{"formula": "alpha-Li₂O", "case": "under biaxial strain of +2.4% in the (001) plane", "xc": "rigid-ion Morse (force field)", "volume per atom [A^3/atom]": 8.4, "observed": "unstrained Li2O (Fm-3m): volume 8.22 Å³/atom (diffraction)"}
{"formula": "MoSiC₂", "sg": "P3m1", "case": "under biaxial strain of -1.5% in the (0001) plane", "xc": "PET-OMat-S (machine-learned potential)", "volume per atom [A^3/atom]": 11.3}
{"formula": "TaOTe", "sg": "Pmn2₁", "case": "pressure: 2.5 GPa", "xc": "GGA-PBEsol", "volume per atom [A^3/atom]": 17.3}
{"formula": "Cd₂Hg₂SeTe₃", "sg": "R3m", "case": "under biaxial strain of +1.5% in the (0001) plane", "xc": "r²SCAN", "volume per atom [A^3/atom]": 34.4}
{"formula": "Cu3CoNi2P3", "sg": "Amm2", "xc": "PET-OMat-S (machine-learned potential)", "volume per atom [A^3/atom]": 11.8}
{"formula": "orthorhombic PtSi", "sg": "Pnma", "xc": "PET-MAD-S 1.6 (machine-learned potential)", "volume per atom [A^3/atom]": 15.2, "observed": "volume 14.95 Å³/atom (diffraction)"}
{"formula": "ScInGaN₃", "sg": "P3m1", "xc": "PET-MAD-S 1.6 (machine-learned potential)", "volume per atom [A^3/atom]": 11.0}
{"formula": "NbW₃S₈", "sg": "Pmm2", "case": "under biaxial strain of +1.2% in the (010) plane", "xc": "PBE+D3(BJ)", "volume per atom [A^3/atom]": 18.0}
{"formula": "wurtzite CdSe", "sg": "P6₃mc", "case": "uniaxial strain ∥ [0001]: +3%", "xc": "bond-order (force field)", "volume per atom [A^3/atom]": 28.0, "observed": "unstrained CdSe (P63mc): volume 28.05 Å³/atom (diffraction)"}
{"formula": "BaSnF₆", "sg": "R-3", "case": "under biaxial strain of +1.5% in the (0001) plane", "xc": "GGA-PBE", "remark": "doubtful: the cell may not be fully relaxed", "volume per atom [A^3/atom]": 16.2}
{"formula": "β-Ti", "case": "pressure: 6 GPa", "xc": "PET-OMAD-S (machine-learned potential)", "volume per atom [A^3/atom]": 15.6, "observed": "Ti (Im-3m) at ambient pressure: volume 17.68 Å³/atom (298 K, diffraction)"}
{"formula": "GaAlAs₂", "sg": "Cm", "xc": "DFT-LDA", "volume per atom [A^3/atom]": 22.1}